{"compound": "monoclinic SrMnNiGe2", "space_group": "C2, No. 5", "method": "r2SCAN+rVV10", "magnetic moment per atom [μB per atom]": 0.8}
{"compound": "orthorhombic MnPt2Al", "space_group": "Cmmm, No. 65", "system": "+1% equibiaxial strain in (010)", "method": "rVV10", "remark": "not the ground state", "magnetic moment per atom [μB per atom]": 1.1}
{"compound": "monoclinic Ru6Cu2IrCo6", "space_group": "Cm, No. 8", "system": "-1.6% axial strain in the [001] direction", "method": "GGA-PBEsol", "remark": "not the ground state; doubtful: two programs disagree under PBEsol", "magnetic moment per atom [μB per atom]": 0.4}
{"compound": "orthorhombic Ba2VO3H", "space_group": "Immm, No. 71", "method": "r²SCAN", "magnetic moment per atom [μB per atom]": 0.0}
{"compound": "rhombohedral Mn2SSe2", "space_group": "R-3m, No. 166", "method": "HSE", "magnetic moment per atom [μB per atom]": 1.6}
{"compound": "VF3", "system": "2D form", "method": "GGA-PBEsol", "magnetic moment per atom [μB per atom]": 0.5}
{"compound": "monoclinic Fe2Pd8Pt", "space_group": "C2/m, No. 12", "method": "GGA-PBEsol", "magnetic moment per atom [μB per atom]": 0.8}
{"compound": "monoclinic Co2In", "space_group": "C2/m, No. 12", "method": "PBEsol+SOC", "magnetic moment per atom [μB per atom]": 0.9}
{"compound": "rhombohedral Ta3FeCo7Sn", "space_group": "R3m, No. 160", "method": "GGA-PBEsol", "magnetic moment per atom [μB per atom]": 0.4}
{"compound": "monoclinic MnIrO4", "space_group": "P2/m, No. 10", "system": "+1% equibiaxial strain in (100)", "method": "r²SCAN", "remark": "doubtful", "magnetic moment per atom [μB per atom]": 0.3}
{"compound": "monoclinic H8Co3P2O12", "space_group": "P21/c, No. 14", "method": "GGA-PBEsol", "magnetic moment per atom [μB per atom]": 0.4}
{"compound": "monoclinic CoAg", "space_group": "P21/m, No. 11", "method": "r²SCAN", "magnetic moment per atom [μB per atom]": 1.0}
{"compound": "monoclinic Co3PtNi2", "space_group": "P2/m, No. 10", "method": "r²SCAN", "magnetic moment per atom [μB per atom]": 1.3}
{"compound": "tetragonal Ba2VInAl2S8", "space_group": "P-42m, No. 111", "system": "in the unit cell of Sr2VInAl2S8", "method": "DFT-LDA", "magnetic moment per atom [μB per atom]": 0.1}
{"compound": "trigonal Pu2O2S", "space_group": "P-3m1, No. 164", "system": "+0.8% axial strain in the [0001] direction", "method": "optB88-vdW+U", "magnetic moment per atom [μB per atom]": 2.0}
{"compound": "hexagonal DyFe3B2", "space_group": "P6/mmm, No. 191", "method": "GGA-PBEsol", "magnetic moment per atom [μB per atom]": 1.2}
{"compound": "orthorhombic LaNi4Co", "space_group": "Cmmm, No. 65", "method": "GGA-PBEsol", "magnetic moment per atom [μB per atom]": 0.4}
{"compound": "orthorhombic SrLaVO4", "space_group": "Cmmm, No. 65", "method": "HSE", "magnetic moment per atom [μB per atom]": 0.3}
{"compound": "inverse Heusler Mn2CoGe", "system": "-1.5% equibiaxial strain in (001)", "method": "PBEsol+SOC", "magnetic moment per atom [μB per atom]": 0.7, "measured": "unstrained Mn2CoGe (F-43m): saturation moment per atom = 0.7475 μB (polycrystal, 5 K, SQUID)"}
{"compound": "PuAl2", "space_group": "P6/mmm", "method": "WC", "remark": "not the ground state", "magnetic moment per atom [μB per atom]": 1.7}
{"compound": "tetragonal BaVNiP2", "space_group": "I-4m2, No. 119", "system": "+2% equibiaxial strain in (001), other strain components zero", "method": "GGA-PBEsol", "magnetic moment per atom [μB per atom]": 0.2}
{"compound": "orthorhombic HMnOI", "space_group": "Pmc21, No. 26", "system": "-1% equibiaxial strain in (010)", "method": "GGA-PBEsol", "magnetic moment per atom [μB per atom]": 0.0}
{"compound": "hexagonal FeCo4Ni", "space_group": "P6/mmm, No. 191", "method": "HISS", "magnetic moment per atom [μB per atom]": 1.9}
{"compound": "trigonal TlNiAlF6", "space_group": "P312, No. 149", "system": "+3.6% equibiaxial strain in (0001), other strain components zero", "method": "WC", "magnetic moment per atom [μB per atom]": 0.2}